First-principles data

epsilon-FeSi (P213), +2% biaxial strain in the (111) plane; LDA (VWN) (remark: doubtful: the gap is so narrow that the bands may be crossed or inverted); calculated smallest direct gap 0.121 eV; vs experimental value: unstrained FeSi (cubic FeSi (B20), P213): smallest direct gap 0.07 eV (single crystal, 7 K, spectroscopic ellipsometry)